Computed values

| crystal | symmetry | case | method | remark | result | observed |
|---|---|---|---|---|---|---|
| ordered Ta0.4Nb0.6N | Cm | -2% isotropic strain within the (001) plane | DFT-PBE | - | N(E) within ~0.2 eV of E_F 0.080 states/eV per atom; energy difference ΔE with respect to the unstrained lattice 20.18 meV/atom; average in-plane normal stress (+ tensile, − compressive) -14.99 GPa | - |
| Cd4ZnHgTe6 | Pm | uniaxial strain ∥ [010]: +0.75% | HSE06@PBE | - | calculated electronic band gap 1.11 eV | - |
| PbHgSeTe | R3m | - | rSCAN | - | average Fermi velocity 3.855 10⁵ m/s | - |
| Ni2AuSn | Fm-3m | - | DFT-PBEsol | - | bulk modulus B_0 173 GPa | - |
| LaAu | Cmcm | pressurized to 1 GPa | WC | - | volume 26.0 Å3/atom | - |
| InSn | P63/mmc | +1% biaxial strain in the (11-20) plane | DFT (LDA) | doubtful | average Fermi velocity 10.82 10⁵ m/s | - |
| ZrTiSe2S2 | P3m1 | -0.5% isotropic strain within the (0001) plane | PBE+D3(BJ) | - | volume 20.9 Å3/atom | - |
| vanadium dioxide | I4/mmm | ferromagnetic (001) planes stacked antiferromagnetically | DFT-PBE | - | volume 23.5 Å3/atom | VO2 (P21/c): volume 9.84 Å³/atom (diffraction) |
| Ga2AlP2As | P3m1 | - | HSE03 | - | calculated electronic band gap 1.83 eV | - |
| Ti2CN | P4/mmm | uniaxial strain ∥ [100]: +1.6% | DFT-PBEsol | - | N(E) within ~0.2 eV of E_F 0.312 states/eV per atom; average Fermi velocity 6.050 10⁵ m/s; energy difference ΔE with respect to the unstrained lattice 3.662 meV/atom; σ (uniaxial, tension positive) 7.735 GPa | - |
| HfTi3Si8 | C222 | +1% biaxial strain in the (001) plane | PET-MAD-S 1.6 (machine-learned potential) | - | volume 14.7 Å3/atom | - |
| Mn3AlSi | Pm-3m | at 10 GPa | DFT-PBE | - | cell parameter a 4.196 angstrom; theoretical density 4.942 g/cm³; mean nearest-neighbour (NN) spacing 2.272 angstrom; mean distance d_avg of the 6 nearest atoms from the Si site 2.098 angstrom | - |
| Ge2Si | I-4m2 | +2% biaxial strain in (001), no Poisson relaxation | DFT (LDA) | - | energy difference ΔE with respect to the unstrained lattice 9.502 meV/atom; average in-plane normal stress (+ tensile, − compressive) 3.421 GPa | - |
| InGaAlP3 | P3m1 | - | RPBE | - | formation energy per atom -0.41 eV atom⁻¹ | - |
| InGa2Sb3 | I-4m2 | - | DFT (LDA) | - | volume 29.7 Å3/atom | - |
| TaMo3S8 | P-6m2 | - | DFT-r2SCAN | doubtful: it includes the strain energy of another functional's geometry | formation energy per atom -1.03 eV atom⁻¹ | - |
| Ba2RuNbO6 | P4/mmm | - | DFT-PBE | - | net magnetization 0.13 μB/atom | - |
| SrCaW2S6 | P4/mmm | - | DFT-PBEsol | - | formation energy per atom -0.88 eV atom⁻¹ | - |
| B2 IrAl | Pm-3m | at 3 GPa | DFT (LDA) | - | N(E) within ~0.2 eV of E_F 0.271 states/eV per atom; average Fermi velocity 4.537 10⁵ m/s | - |
| Zn2InAl3O8 | Cm | - | MACE-MPA-0 (machine-learned potential) | - | lowest zone-center optical phonon frequency (negative if imaginary) 96.92 1/cm | - |
| SnSi2O6 | C2 | at 16 GPa | DFT (LDA) | - | longest O bond length in the first coordination shell 1.652 angstrom; ΔV/V -26.75 % | - |
| WSTe | P3m1 | - | PBE+D3(BJ) | - | volume 20.5 Å3/atom | - |
| Pb4SSe2Te | Pm | - | rev-vdW-DF2 | - | electron effective mass m* 0.37 m0 | - |
| Li2InPb | Fm-3m | - | DFT-PBEsol | doubtful | average Fermi velocity 11.60 10⁵ m/s | - |